DFT results

## BiO₈PPb₄ in P-1
r2SCAN+rVV10 results
volume: 17 Å^3/atom
experiment: volume = 16.56 Å³/atom (diffraction)

## Al₂Se₂Te in I4₁md, Seᵢ
r2SCAN+rVV10 with HSE06 band edges results
ZPL (e⁻ capture at q = -1): 0.69 eV
dFC (electron capture, initial charge state -1): 0.47 eV
mean phonon energy ħω for electron capture at q = -1: 23 meV
lower limit on the Huang–Rhys factor for electron capture by a center of charge -1: 20.0
classical ΔEb for nonradiative electron capture at charge -1: 0.03 eV

## As₄Ca₃In₂ in Pnnm, O(As), 4g (0.26, 0.57, 0)
r2SCAN+rVV10 with HSE06 band edges results
ZPL position for hole capture by a center of charge 0: 0.47 eV
Franck–Condon shift for hole capture at charge 0: 0.61 eV
mean phonon energy ħω for hole capture at q = 0: 16 meV
Huang–Rhys factor (lower bound) for hole capture in the 0 charge state: 39.3
classical activation energy for non-radiative capture of a hole by the defect with charge 0: 0.01 eV

## SbTi₃ in Pm-3n, Cu in dilute solid solution
DFT (r2SCAN) results
remark: it replaces Sb; with a chemical potential of -1.78 eV for the replaced atom
solution energy relative to the elemental solute: 0.30 eV

## O₉Pb₃Ti₂Zr in Pmm2, V(Ti), in the growth limit that most favours this defect
r2SCAN with HSE06 band edges results
formation energy with the Fermi level at midgap: 0.08 eV

## MnGe (manganese monogermanide) in P2₁3, neutral V(Mn), μ_Mn at the Mn-rich limit
DFT (r2SCAN) results
formation enthalpy: 0.9 eV

## Mg6ZrO8 in Fm-3m, O vacancy, site 24e at 0.24 0 0
r2SCAN with HSE06 band edges results
remark: The perfect crystal gains by a distortion that a defect or a carrier set off in another calculation, so it is probably unstable at 0 K, and these numbers are for the undistorted form
charge-state transition level (+1/+2) referenced to the VBM: 2.90 eV
charge-state transition level (+1/+2) under the CBM: 3.31 eV
charge-state transition level (0/+1) referenced to the VBM: 4.09 eV
charge-state transition level (0/+1) under the CBM: 2.13 eV
charge-state transition level (-1/0) referenced to the VBM: 5.78 eV
charge-state transition level (-1/0) under the CBM: 0.43 eV

## Al₇GaO₁₂ in R-3, Alᵢ
hybrid DFT (HSE06) results
remark: further charges may be stable
PL FWHM (300 K, hole capture, initial charge +2): 1.00 eV

## 9R-barium manganite, (10-14) surface, terminated by half a layer of O, with Mn beneath, from the bulk band edges
hybrid DFT (HSE06) results
ionisation energy: 6.9 eV

## Cs₃DyS₆Tb₂ in C2/m, Pm(Tb), in the growth limit that most favours this defect
r2SCAN+rVV10 with HSE06 band edges results
formation energy with the Fermi level at midgap: 0.01 eV

## magnesium aluminate spinel in Fd-3m, Mg(Al)
r2SCAN with HSE06 band edges results
remark: further charges may be stable
ZPL (e⁻ capture at q = 0): 5.51 eV
dFC (electron capture, initial charge state 0): 1.36 eV
mean phonon energy ħω for electron capture at q = 0: 73 meV
lower limit on the Huang–Rhys factor for electron capture by a center of charge 0: 18.6
classical ΔEb for nonradiative electron capture at charge 0: 3.15 eV
luminescence peak if a centre of charge 0 captures an electron radiatively: 4.15 eV

## NbFeₓRh₁₋ₓP (x = 0.5) in Pnma, statistically disordered mixed crystal
DFT (r2SCAN) results
volume: 13 Å^3/atom

## AgISb in P-1
r2SCAN+rVV10 results
volume: 32 Å^3/atom

## Al2Se3 in Cc, interstitial Al
DD-RSH-CAM results
remark: further charges may be stable
charge-state transition level (+1/+3) referenced to the VBM: 1.61 eV
charge-state transition level (+1/+3) under the CBM: 1.86 eV
charge-state transition level (-1/+1) referenced to the VBM: 2.98 eV
charge-state transition level (-1/+1) under the CBM: 0.48 eV

## wurtzite AlN in P63mc, Ga on Al's site next to Y on Al's site
PBE0 results
complex binding energy for Ga(Al)× + Y(Al)• -> (Ga(Al)–Y(Al))• (isolated defects minus complex): 0.01 eV
complex binding energy for Ga(Al)× + Y(Al)× -> (Ga(Al)–Y(Al))× (isolated defects minus complex): -0.01 eV

## Te₄Ti₃ in C2/m, (2 0 -1) surface, Te-terminated, with Te and Ti beneath
r2SCAN+rVV10 results
outward relaxation of surface Te atoms relative to the slab center: 0.05 Å